Within PET-MAD-S 1.6 (machine-learned potential), AuMgRbTe2 (Cmme) is found to have a mean atomic volume of 34.1 Å³/atom.
Within r2SCAN, CuFe2Pd9 (P4/mmm) is found to have a mean atomic volume of 14.4 Å³/atom.
BeSe2TeZn2 (P3m1) was studied in r2SCAN, where its mean atomic volume equals 22.7 Å³/atom.
fluorite-type silicon dioxide (Fm-3m) was studied in LDA, where its mean atomic volume equals 7.7 Å³/atom. Experimentally, SiO2 (P3221) has a volume of 13.03 Å³/atom (diffraction).